Computed values

| crystal | symmetry | system | method | remark | result | experiment |
|---|---|---|---|---|---|---|
| L12 VPt$_3$ | - | uniaxial [111] strain of +2%, laterally clamped | GGA-PBEsol | - | density of states within about 0.2 eV of the Fermi level 1.101 states/eV per atom; spin polarisation near the Fermi level 74.24 %; largest spin moment on one atom 1.447 μB; energy relative to the unstrained cell 8.248 meV/atom; uniaxial stress, positive in tension 8.767 GPa | unstrained VPt3 (phase not stated): ordered moment = 1 μB (for V, 1.7 K, atomically ordered) |
| Au4 P1 Si1 | R$\bar{3}$m, #166 | - | HSE | - | calculated band gap 0.00 eV | - |
| Hf3 Pt1 Se8 | P$\bar{3}$m1, #164 | - | HSE06+D3(BJ) | - | calculated smallest direct gap 1.484 eV; shear modulus (Hill average) 33.86 GPa; Young's modulus (Hill average) 82.12 GPa; elastic constant C11 144.7 GPa; elastic constant C12 31.40 GPa; elastic constant C13 16.89 GPa | - |
| ordered Mg$_{0.25}$Hg$_{0.75}$Te | P3m1, #156 | - | HSE | - | calculated band gap 0.46 eV | - |
| Cu4 Fe1 S4 | I$\bar{4}$2m, #121 | at p = 4.5 GPa | r2SCAN+rVV10 | - | magnetic moment 0.44 μB per atom | - |
| La1 Mg1 Y1 | I4mm, #107 | - | optB86b-vdW | doubtful: it includes the strain energy of another functional's geometry | formation energy -0.05 eV per atom | - |
| In1 Y2 Zn1 | Fm$\bar{3}$m, #225 | +1% biaxial strain parallel to (110) | vdW-DF-cx | - | density of states within about 0.2 eV of the Fermi level 0.752 states/eV per atom; mean Fermi velocity 3.161 10⁵ m/s | - |
| WMo2Mn | F-43m | - | vdW-DF3-opt2 | - | lowest optical phonon at the zone centre (negative if imaginary) 131.0 cm⁻¹ | - |
| Ge1 Ni1 O6 Pt1 | Cm, #8 | - | GW (G0W0 from HSE06) | - | calculated band gap 2.77 eV | - |
| In3GaAs3Sb | Pm | on the lattice of In3GaP3Sb | r²SCAN | - | lowest optical phonon at the zone centre (negative if imaginary) 23.70 cm⁻¹ | - |
| Li1 S2 Y1 | I4$_1$/amd, #141 | - | GGA-PBEsol | - | formation energy -1.91 eV per atom | - |
| LiGaS2 | P-4m2 | - | PET-MAD-S 1.6+D3(BJ) (machine-learned potential) | - | shear modulus (Hill average) 24.33 GPa; Young's modulus (Hill average) 63.07 GPa; elastic constant C11 114.2 GPa; elastic constant C12 13.48 GPa; elastic constant C13 35.13 GPa; elastic constant C33 71.81 GPa | - |
| Br6 Cd1 Li2 Sn1 | R3, #146 | +1.5% biaxial strain parallel to (10$\bar{1}$0) | GGA-PBEsol | without LO-TO splitting | highest zone-center phonon 235 cm⁻¹ | - |
| Ba1 Ca1 Sr2 Te4 | P2/m, #10 | +0.5% biaxial strain parallel to (100) | GGA-PBEsol | - | energy relative to the unstrained cell 0.312 meV/atom; mean in-plane stress, positive in tension 0.274 GPa | - |
| As2 Pt1 | C2/c, #15 | - | LAK | - | volume 21.3 Å³ per atom | As2 Pt1 (Pa-3): volume = 17.71 Å³/atom (diffraction) |
| Cl3 Mg3 P1 | Pm$\bar{3}$m, #221 | - | r²SCAN | - | formation energy -1.62 eV per atom | - |
| Cu1 Se1 | Pmmn, #59 | in the CuTe lattice | HSE12s | doubtful | mean Fermi velocity 5.640 10⁵ m/s | - |
| Nb1 Pd1 Si1 | Pnma, #62 | in the HfPdSi lattice | MS1 | - | density of states within about 0.4 eV of the Fermi level 0.559 states/eV per atom | - |
| Au3 Cs1 P2 Rb2 | R$\bar{3}$m, #166 | - | r²SCAN | - | density 6.607 g/cm³; mean distance to the nearest neighbour 2.836 Å; lattice constant a 6.424 Å; lattice constant c 20.18 Å; mean distance from the P site to its 3 nearest neighbours 2.397 Å | - |
| S2 Se1 Te1 Zn4 | Pm, #6 | - | r2SCAN+D3(BJ) | doubtful: it includes the strain energy of another functional's geometry | formation energy -0.81 eV per atom | - |
| TiMo4Al3 | I4/mmm | on the lattice of TiCu4Al3 | PET-OMat-S (machine-learned potential) | - | lowest optical phonon at the zone centre (negative if imaginary) 72.61 cm⁻¹ | - |
| CsI | Fm-3m | - | r²SCAN | - | bulk modulus 10 GPa | CsI (CsCl type, Pm-3m): bulk modulus = 12.6 GPa (286 K, adiabatic, from single-crystal constants, ultrasonic pulse) |
| Ni4InSb | C2/m | - | GGA-PBEsol | without LO-TO splitting | highest zone-center phonon 228 cm⁻¹ | - |
| O2 Sr1 | Cmcm, #63 | - | PBEsol+D3 | doubtful: it relaxed to a cell whose proportions differ from the given one's by over 8%; without LO-TO splitting | highest zone-center phonon 874 cm⁻¹ | O2 Sr1 (I4/mmm): highest zone-centre phonon = 865 cm⁻¹ (powder, Raman) |